lead zirconium hafnium oxide Pb3ZrHf2O9 (P4mm) by rev-vdW-DF2 => ρ_calc 9.346 g cm⁻³, average nearest-neighbour interatomic distance 2.150 Å, lattice constant a 4.130 Å, lattice parameter c 12.64 Å, mean radius of the first coordination shell around the hafnium site 1.987 Å
LiAgTaNbO6 (R3), under uniaxial strain of +2% in the [1-100] direction, other dimensions fixed by PET-MAD-S 1.6 (machine-learned potential) => energy difference ΔE with respect to the unstrained lattice 2.739 meV per atom, uniaxial stress σ (positive in tension) 3.697 GPa
potassium niobium oxide (KNbO3) (Pm-3m) by SevenNet-0+D3(BJ) (machine-learned potential) => average volume per atom 13.1 Å^3/atom [experiment: KNbO3 (P4mm): volume = 12.98 Å³/atom (diffraction)]
magnesium zinc oxide Mg2ZnO3 (P-3m1) by r2SCAN => average volume per atom 9.4 Å^3/atom
thallium bismuth disulfide (TlBiS2) (R-3m) by RPBE => harmonic mean of the directional hole effective masses 0.323 mₑ
cubic lanthanum aluminum oxide, -3% strain applied along the [110] axis by r²SCAN+D3(BJ) => energy difference ΔE with respect to the unstrained lattice 12.13 meV per atom, uniaxial stress σ (positive in tension) -12.28 GPa
NbZrSi2O8 (P-4m2) by MACE-MPA-0 (machine-learned potential) => lowest q = 0 optical phonon frequency ν_opt (minus sign if imaginary) -180.1 1/cm
cubic vanadium monocarbide by PBE => bulk modulus K 309 GPa
YSc4BN6 (P4mm) by PBEsol => formation energy from the elements -1.38 eV/atom
ordered In0.25Ga0.75Se (P3m1), -0.75% strain applied along the [11-20] axis by PBE+D3(BJ) => avg. transverse strain ε_T 0.187 %
W2Mo2Se7Te (P3m1) by GFN1-xTB (tight binding) => harmonic mean of the directional hole effective masses 0.738 mₑ, G_Hill 36.75 GPa, aggregate Young's modulus Y (VRH) 89.84 GPa, single-crystal elastic constant C11 160.4 GPa, single-crystal elastic constant C12 17.49 GPa
gallium aluminum oxide GaAlO3 (R32), +1.5% (0001) biaxial strain by PET-OMAD-S (machine-learned potential) => energy difference ΔE with respect to the unstrained lattice 6.099 meV per atom, average in-plane stress (σ_xx + σ_yy)/2 (tensile > 0) 7.013 GPa